DFT results

According to G0W0@r2SCAN, trigonal SiP (space group #164) has a lowest direct Eg^QP (G0W0 from r2SCAN) of 3.04 eV and a smallest vertical gap minus band gap by single-shot GW on r2SCAN orbitals of 1.18 eV. Measurements on SiP (Cmc21) find a band gap of 1.71 eV.
According to G0W0@r2SCAN, K2NaSbSeS3 (space group Cm) (start: r²SCAN) has a lowest direct Eg^QP (G0W0 from r2SCAN) of 3.86 eV and a smallest vertical gap minus band gap by single-shot GW on r2SCAN orbitals of 0.00 eV.
At the G0W0@r2SCAN level, monoclinic Mg4Al2Te7 (space group #5) (start: r²SCAN) shows a lowest direct Eg^QP (G0W0 from r2SCAN) of 3.59 eV and a smallest vertical gap minus band gap by single-shot GW on r2SCAN orbitals of 0.00 eV.
According to G0W0@r2SCAN, orthorhombic Sr3AgHBrF3 (space group #44) (start: r²SCAN) has a lowest direct Eg^QP (G0W0 from r2SCAN) of 3.12 eV and a smallest vertical gap minus band gap by single-shot GW on r2SCAN orbitals of 0.62 eV.
According to G0W0@r2SCAN, monoclinic CsSbS2 (space group #15) (start: r²SCAN) has a lowest direct Eg^QP (G0W0 from r2SCAN) of 3.09 eV and a smallest vertical gap minus band gap by single-shot GW on r2SCAN orbitals of 0.00 eV.
According to G0W0@r2SCAN, orthorhombic BiAuO3 (space group #57) (start: r²SCAN) has a lowest direct Eg^QP (G0W0 from r2SCAN) of 2.30 eV and a smallest vertical gap minus band gap by single-shot GW on r2SCAN orbitals of 0.39 eV.
At the G0W0@r2SCAN level, triclinic ordered Cs0.5Li0.5BeI2Br (space group #1) shows a lowest direct Eg^QP (G0W0 from r2SCAN) of 6.42 eV and a smallest vertical gap minus band gap by single-shot GW on r2SCAN orbitals of 0.03 eV.
According to G0W0@r2SCAN, orthorhombic Ge6S7 (space group #63) (start: r²SCAN) has a lowest direct Eg^QP (G0W0 from r2SCAN) of 1.82 eV and a smallest vertical gap minus band gap by single-shot GW on r2SCAN orbitals of 0.07 eV.
According to G0W0@r2SCAN, spinel MgGa2O4 has a lowest direct Eg^QP (G0W0 from r2SCAN) of 6.01 eV and a smallest vertical gap minus band gap by single-shot GW on r2SCAN orbitals of 0.00 eV.
According to G0W0@r2SCAN, Ba3PdO4 (space group Pmmm) (start: r²SCAN) has a lowest direct Eg^QP (G0W0 from r2SCAN) of 2.27 eV and a smallest vertical gap minus band gap by single-shot GW on r2SCAN orbitals of 0.45 eV.
According to G0W0@r2SCAN, LiHgAsS4 (space group I-4) (start: r²SCAN) has a lowest direct Eg^QP (G0W0 from r2SCAN) of 3.17 eV and a smallest vertical gap minus band gap by single-shot GW on r2SCAN orbitals of 0.03 eV.
At the G0W0@r2SCAN level, tetragonal LiInTe2 (space group #115) shows a lowest direct Eg^QP (G0W0 from r2SCAN) of 2.13 eV and a smallest vertical gap minus band gap by single-shot GW on r2SCAN orbitals of 0.00 eV. Experimentally, LiInTe2 (chalcopyrite, I-42d) has a band gap of 1.46 eV.
According to G0W0@r2SCAN, tetragonal InAl2BiSb2 (space group #119) (start: r²SCAN) has a lowest direct Eg^QP (G0W0 from r2SCAN) of 1.02 eV and a smallest vertical gap minus band gap by single-shot GW on r2SCAN orbitals of 0.00 eV.
At the G0W0@r2SCAN level, orthorhombic B3ON2F (space group #59) (start: r²SCAN) shows a lowest direct Eg^QP (G0W0 from r2SCAN) of 7.92 eV and a smallest vertical gap minus band gap by single-shot GW on r2SCAN orbitals of 0.20 eV.
According to G0W0@r2SCAN, LT-LiCoO2 has a lowest direct Eg^QP (G0W0 from r2SCAN) of 2.93 eV and a smallest vertical gap minus band gap by single-shot GW on r2SCAN orbitals of 0.00 eV.
According to G0W0@r2SCAN, hexagonal NaTaO2 (space group #187) (start: r²SCAN) has a lowest direct Eg^QP (G0W0 from r2SCAN) of 2.26 eV and a smallest vertical gap minus band gap by single-shot GW on r2SCAN orbitals of 0.05 eV.